According to HSE, WNbZrSnS8 (P-1) (remark: without LO-TO splitting) has an ω_max(Γ) of 365 1/cm.
At the r²SCAN level, ScCu4Cd (F-43m) (+2.4% biaxial strain in the (110) plane, other dimensions held) shows a N(E) within ~0.2 eV of EF of 0.474 states/eV per atom, a strain energy of 14.06 meV atom⁻¹ and an average in-plane stress (σxx + σyy)/2 (tensile > 0) of 6.157 GPa.
According to HSEsol, the Zr-Co compound Zr5Co (P4/mmm) has a min. optical phonon freq. at Γ (imag. as negative) of 64.46 1/cm.
At the r²SCAN+D3(BJ) level, the Ba-Ag-Cu compound Ba2AgCu (P4/mmm) shows a formation energy of -0.02 eV atom⁻¹.
At the GGA-PBEsol level, the cesium copper selenide CsCuSe (Cmcm) (+2.4% uniaxial deformation along [100]) shows a min. optical phonon freq. at Γ (imag. as negative) of 20.88 1/cm, a mean electronic dielectric constant ε∞ of 4.566 and a direction-averaged n(0) of 2.137.
According to r²SCAN, orthorhombic LaYO3 (under biaxial strain of +2.4% in the (001) plane, other dimensions fixed) (remark: without LO-TO splitting) has an ω_max(Γ) of 573 1/cm.
According to MACE-MPA-0 (machine-learned potential), the W-Mo-Co-Al compound WMoCoAl (F-43m) has a formation energy of -0.05 eV atom⁻¹.
At the MACE-MPA-0 (machine-learned potential) level, Ag2GeTeO6 (R3) (remark: without LO-TO splitting) shows an ω_max(Γ) of 622 1/cm.
At the rev-vdW-DF2 level, the rubidium sodium hafnium telluride Rb2Na2HfTe4 (C222) shows a me* of 1.12 m_e.
At the r²SCAN+SOC level, CaBi (P63/mmc) (-0.8% biaxial strain in the (0001) plane) shows a cell volume per atom of 34.2 Å³/atom.
According to GGA-PBEsol, the zirconium tantalum silicide ZrTaSi (Fmmm) has a calculated E_gap of 0.00 eV.
At the DFT-LDA level, MoAg (P21/m) (remark: doubtful) shows a mean carrier speed at the Fermi energy of 4.562 10⁵ m/s.
At the r²SCAN level, CuAl2-type FeGe2 (+0.8% isotropic strain within the (110) plane) shows a strain along the (110) plane normal of -0.172 %.
At the DFT-LDA level, MgPtPdSn (Pmmm) shows a formation energy of -0.67 eV atom⁻¹.
According to GGA-PBEsol, Be2CdZn2Te5 (I-4m2) has a directional harmonic mean hole mass ⟨1/mh*⟩⁻¹ of 0.255 m_e, an isotropic shear modulus μ (Hill approximation) of 25.34 GPa, a Hill Young's modulus EH of 65.40 GPa, an elastic stiffness constant C11 of 90.59 GPa and an elastic stiffness constant C12 of 23.18 GPa.
According to HSE, the lanthanum indium sulfide La3InS (Pm-3m) has an isotropic Poisson ratio (VRH) of 0.268, a polycrystalline longitudinal sound velocity of 4.140 km/s, an isotropic aggregate VS of 2.331 km/s and an elastic Debye temperature θD of 240.1 K.
In the lab, BaTiO3 (P4mm) at ambient pressure shows a Poisson's ratio of 0.31 (polycrystal), a longitudinal speed of sound of 5.5 km/s (sample density 5.6 g/cm3) and a transverse speed of sound of 3.16 km/s (ceramic, poled, 90° cut to poling axis). At the r²SCAN level, rhombohedral BaTiO3 (R3m) (15 GPa) shows an elastic stiffness constant C44 of 142.0 GPa, an isotropic Poisson ratio (VRH) of 0.252, a polycrystalline longitudinal sound velocity of 8.200 km/s, an isotropic aggregate VS of 4.721 km/s and an elastic Debye temperature θD of 683.6 K.
At the rMS-RPBEl level, AlB5P5As (Pm) (+2% uniaxial strain along [010]) shows a strain energy of 4.436 meV atom⁻¹ and an axial stress under uniaxial loading (tensile positive) of 5.416 GPa.
According to HISS, ZrSn2S2Se4 (C2/m) (0.5 GPa) has a calculated lowest direct bandgap of 1.650 eV.
According to PET-MAD-S 1.6 (machine-learned potential), Ag2CdGeS2Se2 (C2) has a cell volume per atom of 24.6 Å³/atom.
According to DFT-LDA, Y2S2Se (Immm) has a formation energy of -2.15 eV atom⁻¹.
At the AM05 level, the Ir-Ru compound IrRu (Pmmn) shows a N(E) within ~0.2 eV of EF of 0.872 states/eV per atom.
At the MACE-MPA-0 (machine-learned potential) level, Rh2ZnAl (P4/mmm) shows an isotropic shear modulus μ (Hill approximation) of 92.80 GPa, a Hill Young's modulus EH of 236.1 GPa, an elastic stiffness constant C11 of 286.0 GPa, an elastic stiffness constant C12 of 120.3 GPa, an elastic stiffness constant C13 of 122.7 GPa and an elastic stiffness constant C33 of 253.1 GPa.
According to OFR2, the Ta-Au-Al compound Ta2AuAl (P4/mmm) has a cell volume per atom of 16.6 Å³/atom.